{"compound": "α-tantalum", "system": "external pressure of 20 GPa", "method": "DFT-PBEsol", "density of states within about 0.2 eV of the Fermi level [states/eV per atom]": 1.234, "mean Fermi velocity [10⁵ m/s]": 6.534, "Drude plasma energy (mean over directions) [eV]": 9.620, "resistivity times mean free path, ρλ (mean over directions) [10⁻¹⁶ Ω m²]": 3.935, "measured": "Ta (Im-3m) at ambient pressure: plasma energy 6.2 eV"}
{"compound": "Li2TaNbO6", "space_group": "Pmm2", "method": "DFT-PBEsol", "remark": "doubtful", "hole mass (harmonic mean over directions) [m_e]": 1.652}
{"compound": "pyrochlore scandium disilicate", "system": "external pressure of 6 GPa", "method": "DFT-PBEsol", "mean electron mass [electron masses]": 1.67}
{"compound": "SnBaBr4", "space_group": "P4/nmm", "system": "at the lattice parameters of PbSnBr4", "method": "DFT (LDA)", "theoretical smallest direct gap [eV]": 2.494}
{"compound": "stishovite (silica)", "space_group": "P4_2/mnm", "system": "+1.2% axial strain in the [110] direction", "method": "DFT-PBEsol", "volume [Å³ per atom]": 7.9, "measured": "unstrained SiO2 (P42/mnm): volume 7.75 Å³/atom (diffraction)"}
{"compound": "AlInO3", "space_group": "Cm", "system": "under biaxial strain of -2% in the (001) plane", "method": "DFT-PBEsol", "volume [Å³ per atom]": 10.8}
{"compound": "PtVSe2Te2", "space_group": "P2/m", "method": "PW91", "theoretical band gap [eV]": 0.00}
{"compound": "CuAu-ordered In0.5Ga0.5Sb", "space_group": "P-4m2", "system": "+1.6% axial strain in the [100] direction", "method": "PET-OMat-S (machine-learned potential)", "volume [Å³ per atom]": 33.5}
{"compound": "Te3Cl2", "space_group": "P21/c", "method": "PBE+D3(BJ)", "remark": "doubtful", "mean electron mass [electron masses]": 0.41}
{"compound": "AlGa2ScO6", "space_group": "R3", "system": "(0001) biaxial strain, ε_∥ = -3%, ε_⊥ = 0", "method": "DFT-PBEsol", "mean distance to the nearest neighbour [Å]": 1.883, "shortest distance from Al to its first shell of neighbours [Å]": 1.850, "longest distance from Al to its first shell of neighbours [Å]": 1.943}
{"compound": "Ti3C2Sn MAX phase", "method": "DFT-PBEsol", "density of states within about 0.4 eV of the Fermi level [states/eV per atom]": 0.332}
{"compound": "InScO3", "space_group": "R3c", "system": "external pressure of 6 GPa", "method": "DFT-PBEsol", "mean electron mass [electron masses]": 0.40}
{"compound": "ordered CdSe0.5Te0.5", "space_group": "P3m1", "system": "under biaxial strain of +0.8% in the (0001) plane", "method": "PET-OMat-S (machine-learned potential)", "remark": "without LO-TO splitting", "top optical phonon [cm⁻¹]": 162}
{"compound": "Co6MoTa", "space_group": "P-6m2", "method": "DFT-PBEsol", "lattice constant a [Å]": 5.069, "lattice constant c [Å]": 4.061, "density [g/cm³]": 11.58, "mean distance to the nearest neighbour [Å]": 2.454, "shortest distance from Ta to its first shell of neighbours [Å]": 2.535, "longest distance from Ta to its first shell of neighbours [Å]": 2.550}
{"compound": "Ga2In4P3As3", "space_group": "Cm", "method": "PET-OMat-S (machine-learned potential)", "energy of formation [eV per atom]": -0.26}
{"compound": "AlB2P3", "space_group": "P-6m2", "method": "PBE+D3(BJ)", "density [g/cm³]": 2.550, "mean distance to the nearest neighbour [Å]": 2.005, "lattice constant a [Å]": 3.224, "lattice constant c [Å]": 20.48, "mean distance from the P site to its 3 nearest neighbours [Å]": 2.034}
{"compound": "GaInN2", "space_group": "R-3m", "method": "DFT-PBEsol", "volume [Å³ per atom]": 11.2}
{"compound": "AlAu", "space_group": "P2_1/m", "method": "PET-OMAD-S (machine-learned potential)", "energy of formation [eV per atom]": -0.42, "measured": "AlAu (β): formation enthalpy -77.4 kJ/mol"}
{"compound": "ordered In0.75Ga0.25Se", "space_group": "I422", "system": "under biaxial strain of -2.4% in the (110) plane", "method": "DFT-PBEsol", "volume [Å³ per atom]": 24.6}
{"compound": "SnSi2CGe2", "space_group": "Imm2", "system": "-1.2% biaxial strain in the (010) plane", "method": "DFT-PBE", "remark": "doubtful: the gap is so narrow that the bands may be crossed or inverted", "theoretical smallest direct gap [eV]": 0.439}
{"compound": "NaScHf2O6", "space_group": "I-42m", "method": "optB86b-vdW", "remark": "doubtful", "mean electron mass [electron masses]": 4.39}
{"compound": "BiSb3S3Te3", "space_group": "R3m", "system": "-2% axial strain in the [100] direction", "method": "PBE+D3(BJ)", "mean transverse strain [%]": 0.698}
{"compound": "V2Li5O6", "space_group": "Cc", "method": "PBE+U", "lattice constant a [Å]": 5.103, "lattice constant b [Å]": 9.158, "lattice constant c [Å]": 10.43, "β of the conventional cell [°]": 90.60}
{"compound": "VHfO4", "space_group": "I4_1md", "method": "SevenNet-0 (machine-learned potential)", "volume [Å³ per atom]": 11.6}
{"compound": "InSc5N6", "space_group": "R32", "method": "PET-OMat-S (machine-learned potential)", "lowest optical phonon at the zone centre (negative if imaginary) [cm⁻¹]": 143.7}
{"compound": "MnRbCsCl4", "space_group": "I4mm", "system": "alternating spin-up and spin-down (001) planes", "method": "PBE0", "largest spin moment on one atom [μB]": 4.596}
{"compound": "PdCoHfSi2", "space_group": "I-4m2", "method": "DFT-PBEsol", "energy of formation [eV per atom]": -0.75}
{"compound": "RuZrN2", "space_group": "R-3m", "system": "-1.5% axial strain in the [11-20] direction", "method": "SevenNet-0+D3(BJ) (machine-learned potential)", "energy relative to the unstrained cell [meV/atom]": 0.010, "uniaxial stress, positive in tension [GPa]": 0.252}
{"compound": "tungsten diarsenide", "space_group": "C2/m", "system": "under biaxial strain of -0.8% in the (010) plane", "method": "DFT-PBE", "longest distance from As to its first shell of neighbours [Å]": 2.977, "strain normal to the (010) plane [%]": 0.628}
{"compound": "GeSi2", "space_group": "Cm", "system": "at 2 GPa", "method": "AM05", "hole mass (harmonic mean over directions) [m_e]": 0.192}
{"compound": "wurtzite BeTe", "space_group": "P63mc", "method": "DFT-PBE", "volume [Å³ per atom]": 22.7}
{"compound": "VHfS4", "system": "2D slab, in-plane strain: +4%, biaxial", "method": "MS2", "electron affinity [eV]": 6.29}